Computed values

With MEAM (force field), we obtain for NiPt in Amm2 (+1% uniaxial strain along [001], other dimensions held) an energy relative to the unstrained structure of 1.407 meV per atom and a longitudinal stress in uniaxial tension (+) or compression (−) of 3.392 GPa.
Calculations on Mg<sub>5</sub>Ag<sub>3</sub> in Cmmm with optPBE-vdW yield a density of states N(E) averaged over approximately E<sub>F</sub> ± 0.2 eV of 0.299 states/eV per atom.
Measurements on VRu (Pm-3m) find a volume of 13.37 Å³/atom (diffraction). Calculations on CsCl-type VRu with r2SCAN meta-GGA yield a mean atomic volume of 13.3 Å3/atom.
With HSE06 hybrid DFT, we obtain for Rh<sub>5</sub>Co in P-3m1 (+1% biaxial strain in the (0001) plane) a density of states N(E) averaged over approximately E<sub>F</sub> ± 0.2 eV of 0.733 states/eV per atom, a DOS spin polarization near E<sub>F</sub> of -11.57 % and a maximum local spin moment of 2.332 μ_B.